Compound & Symmetry & Case & experiment & Functional & Remark & Result \\
\hline
Ca2 O6 Sn1 Ti1 & Fm-3m, No. 225 & - & - & r²SCAN & - & V/N 12.3 Å³/atom \\
NbW2O6 & P42/mnm & - & - & r²SCAN & - & calculated band gap 0.00 eV \\
palmierite-type barium orthovanadate & - & ε_biax = -2% in the (0001) plane & unstrained Ba3V2O8 (R-3m): volume = 15.88 Å³/atom (diffraction) & PET-OMat-S (machine-learned potential) & - & V/N 16.3 Å³/atom \\
Cs3H2F & P-3m1 & - & - & G0W0+BSE & - & median photon energy of the optical transitions 8.207 eV \\
Al1 Ir1 Y1 & P-62m, No. 189 & with the lattice vectors of UIrAl & - & HISS & - & calculated band gap 0.00 eV \\
Hf3VC3N & Cm & on the lattice of Ti3VC3N & - & WC & - & density of electronic states g(E) within roughly 0.2 eV on either side of the Fermi level 0.216 states/eV per atom \\
Al3 Fe1 Ru4 & P4/mmm, No. 123 & - & - & MS-PBEl & - & density of electronic states g(E) within roughly 0.4 eV on either side of the Fermi level 0.565 states/eV per atom; largest single-site spin moment (m_max) 2.335 μB \\
C6H28N6S6Si2 & P-1, No. 2 & - & - & r²SCAN & doubtful & conduction-band effective mass 2.13 m_e \\